A (10-17) slab of Sc4TiTaMo4C10 [P-3m1] was studied in r2SCAN, where its E_surf equals 1.83 J/m^2.
Within r2SCAN+rVV10, a (111) slab of (BF3)(CF4)2(ClO2F) [P1] is found to have an E_surf of 0.10 J/m^2.
MoB2 (molybdenum diboride) [R-3m] (spin-orbit: if heavy) was studied in r2SCAN, where its ρ(300 K) for 8 nm × 8 nm wire (r2SCAN, SOC-corrected where applicable) equals 19.0 μΩ·cm.
Within r2SCAN, ZrO2 (zirconium(IV) oxide) [Pbca] is found to have a mean atomic volume of 13.3 Å³ per atom. As measured, ZrO2 (P21/c) has a volume of 11.70 Å³/atom (diffraction).